First-principles data

[MS2] NaCl-type gallium mononitride, biaxial ε_∥ = -2%, (111) plane: calculated direct gap E_g,dir = 2.889 eV; vs experiment: unstrained GaN (2H, P63mc): band gap 3.4 eV
[BLYP] perovskite potassium tantalum oxide: calculated direct gap E_g,dir = 2.676 eV; vs experiment: smallest direct gap 4.15 eV (295 K, spectroscopic ellipsometry)
[HSE06+D3] BSeCl (space group Amm2, #38): calculated direct gap E_g,dir = 2.921 eV
[HSE06] K2SnSe3 (space group P-1, #2), biaxial ε_∥ = -1.5%, (001) plane: calculated direct gap E_g,dir = 2.644 eV
[r²SCAN+D4] MgBiSe2Br (space group C2/m, #12): calculated direct gap E_g,dir = 2.305 eV
[HSEsol] ScAl2N3 (space group Imm2, #44): calculated direct gap E_g,dir = 3.715 eV
[HSE06] Rb3AgBr2 (space group I4/mmm): calculated direct gap E_g,dir = 2.195 eV
[r²SCAN0] BiSbGeO5 (space group Cm, #8), uniaxial strain ∥ [001]: +1.6%: calculated direct gap E_g,dir = 4.787 eV, energy relative to the unstrained structure = 1.409 meV per atom, uniaxial stress (+ tensile, − compressive) = 1.911 GPa